## SbScSeTe₂, 2D slab
HSE06 results
theoretical band gap: 1.3 eV

## BiInSnTe₄, 2D slab
HSE06@PBE results
theoretical band gap: 0.6 eV

## WHfS2Te2 (P-6m2), on the lattice of WMoS2Te2
LDA (VWN) results
theoretical band gap: 0.0 eV

## monoclinic CrNaP₂S₇ (C2, #5)
PBE results
remark: doubtful
theoretical band gap: 1.2 eV

## vacancy-ordered double perovskite Cl₆Cs₂Te, (001) plane strained biaxially by -1%
HSE06@PBE results
theoretical band gap: 3.4 eV
experiment: unstrained Cl6Cs2Te (Fm-3m): optical gap = 3.15 eV (powder, 300 K, UV-vis absorption)

## S₄Se₂W₃, 2D slab, biaxial strain ε_∥ = +3%
HSE06 results
theoretical band gap: 1.8 eV

## rhombohedral C₄GeSn₅ (R3m, #160), (0001) biaxial strain, ε_∥ = +1.5%, ε_⊥ = 0
LDA results
theoretical band gap: 0.0 eV

## tetragonal Co₃Mn₃Pt₂ (P4̄m2, #115), uniaxially strained by -0.5% along [001]
PBE results
theoretical band gap: 0.0 eV

## tetragonal GaO₆Pb₂Sb (P4/mmm, #123)
HSE06@PBE results
theoretical band gap: 1.7 eV

## tetragonal Au₂S₄SiZn (I4̄2m, #121), under 4 GPa
HSE06@PBE results
theoretical band gap: 1.5 eV

## tetragonal HgMn₂Te₃ (I4̄m2, #119), non-spin-polarized
PBE results
theoretical band gap: 0.0 eV

## NaCdHBr2 (Pmmm), at 5 GPa
PBEsol results
theoretical band gap: 1.4 eV